Computed values

Q: What does WC give for Si₂TaW (space group Pm, No. 6) (using the TaWAl₂ cell parameters)?
A: The density of states N(E) averaged over approximately EF ± 0.2 eV is 0.608 states/eV per atom and the average electron speed at the Fermi level is 3.630 10⁵ m/s.

Task: estimate the LMBJ result for zircon-type LuVO4 (space group I41/amd).
Answer: computed minimum direct energy gap 4.051 eV
As measured, it has a band gap of 3.8 eV (single crystal).

Q: What does r2SCAN give for HfNi₂Zr₃ (space group P4mm, No. 99)?
A: The density of states N(E) averaged over approximately EF ± 0.2 eV is 0.822 states/eV per atom.

Q: What does HSEsol give for AgAuCa₆Ga₄ (space group I4/mmm, No. 139)?
A: The density of states N(E) averaged over approximately EF ± 0.4 eV is 0.414 states/eV per atom.

Q: What does PBEsol give for GeSi₅ (space group P3m1, No. 156)?
A: The highest Γ-point phonon frequency of the simulation cell is 497.3 cm-1.

Task: estimate the LDA result for Bi₂GaIn (space group P4̄m2, No. 115).
Answer: density of states N(E) averaged over approximately EF ± 0.2 eV 0.101 states/eV per atom

Task: estimate the GFN1-xTB (tight binding) result for As₄In₅Sb (space group I4̄, No. 82).
Answer: elastic stiffness coefficient c44 16.39 GPa, Poisson's ratio (Hill) 0.389, Vickers hardness (empirical model) 1.784 GPa, longitudinal acoustic velocity (polycrystalline average) 3.389 km/s, transverse wave speed cT in a polycrystalline solid 1.446 km/s and elastic Debye temperature θD 157.9 K

Q: What does EV93 give for AlB2-type B₂Mn (-0.75% strain applied along the [11̄00] axis)?
A: The density of states N(E) averaged over approximately EF ± 0.4 eV is 0.217 states/eV per atom and the maximum local spin moment is 2.627 Bohr magnetons.
In the lab, unstrained B2Mn (P6/mmm) shows an ordered moment of 2.6 μB (powder, for Mn, neutron diffraction).

Q: What does HISS give for F₃Sc (space group Pm3̄m, No. 221)?
A: The computed band gap Eg is 10.08 eV.

Q: What does rVV10 give for Hg₅S₃Te₂ (space group I4̄m2, No. 119)?
A: The ΔHf is -0.10 eV/atom.

Q: What does PBEsol give for Ga₂IrRu (space group P4/mmm, No. 123)?
A: The ΔHf is -0.41 eV/atom.

Task: estimate the optB86b-vdW result for Pd₂ZnZr₃ (space group P4mm, No. 99).
Answer: density of states N(E) averaged over approximately EF ± 0.2 eV 0.832 states/eV per atom

Task: estimate the HSE06 result for HfZn3 (space group P4/mmm).
Answer: computed band gap Eg 0.00 eV

Q: What does PBEsol give for Ba2SrHf3O9 (space group P-3m1)?
A: The electron effective mass m* is 0.46 m0.

Task: estimate the r2SCAN result for CoMnZn₄ (space group P4/mmm, No. 123) (-1% strain applied along the [100] axis) (remark: doubtful).
Answer: E_strain 0.315 meV per atom and applied uniaxial stress (σ > 0 for tension) -0.588 GPa

Task: estimate the PBEsol result for CaO₆Sn₂Sr (space group Pmc2₁, No. 26) (remark: without LO-TO splitting).
Answer: highest-frequency Γ mode without LO–TO splitting 704 cm-1

Task: estimate the PET-MAD-S 1.6 (machine-learned potential) result for N₂SiZn (space group R3m, No. 160).
Answer: ΔHf -0.69 eV/atom

Task: estimate the optPBE-vdW result for C₃HfTa₂V₃ (space group P3m1, No. 156).
Answer: cell volume per atom 12.9 Å³/atom

Task: estimate the r2SCAN result for F₆NiRh (space group R3̄, No. 148) (-2.4% isotropic strain within the (0001) plane).
Answer: lowest zone-center optical phonon frequency (negative if imaginary) 153.5 cm-1

Q: What does PBEsol give for AlO₂Rb (space group I4̄2d, No. 122)?
A: The cell volume per atom is 15.3 Å³/atom.
In the lab, AlO2Rb (Fd-3m) shows a volume of 15.47 Å³/atom (diffraction).

Q: What does MACE-MPA-0 (machine-learned potential) give for SrAl2O4 (space group C2)?
A: The cell volume per atom is 14.3 Å³/atom.
Experiment gives SrAl2O4 (P21) a volume of 13.71 Å³/atom (diffraction).

Task: estimate the PBEsol result for AsIn₆P₃Sb₂ (space group P3m1, No. 156) (-1% strain applied along the [11̄00] axis).
Answer: E_strain 0.469 meV per atom and applied uniaxial stress (σ > 0 for tension) -0.605 GPa

Q: What does HSE06 give for LaPtSi (space group I41md) (-1.5% biaxial strain in the (001) plane)?
A: The lowest zone-center optical phonon frequency (negative if imaginary) is 70.23 cm-1.

Q: What does r2SCAN give for NiCu3 (space group Pm-3m)?
A: The lowest zone-center optical phonon frequency (negative if imaginary) is 183.8 cm-1.

Q: What does LAK give for La₄N₃ (space group Pm3̄m, No. 221)?
A: The density of states N(E) averaged over approximately EF ± 0.2 eV is 0.307 states/eV per atom.

Q: What does r2SCAN give for HgSTeZn (space group I2₁2₁2₁, No. 24)?
A: The computed minimum direct energy gap is 0.683 eV.

Q: What does r2SCAN give for Ti4VCo (space group P4/mmm)?
A: The cell volume per atom is 14.9 Å³/atom.

Task: estimate the PBEsol+SOC result for CuMn (space group P4/mmm, No. 123) (using the MnPd cell parameters).
Answer: density of states N(E) averaged over approximately EF ± 0.4 eV 0.689 states/eV per atom, maximum local spin moment 3.598 Bohr magnetons and max. abs. orbital moment on a single atom 0.015 Bohr magnetons

Q: What does PBE0-1/3 give for Ba₂HoO₆Sb (space group Fm3̄m, No. 225) (-4.5% isotropic strain within the (001) plane) (remark: not the ground state)?
A: The computed band gap Eg is 7.27 eV.

Task: estimate the r2SCAN+SOC result for Ag₄In₃La₂Zn (space group Amm2, No. 38).
Answer: cell volume per atom 23.7 Å³/atom

Q: What does HSE06 give for Ge₇Si (space group P4̄m2, No. 115) (P = 4 GPa)?
A: The computed minimum direct energy gap is 1.054 eV.

Q: What does HSE06 give for C₂GaMo₃ (space group P6₃/mmc, No. 194)?
A: The cell volume per atom is 12.2 Å³/atom.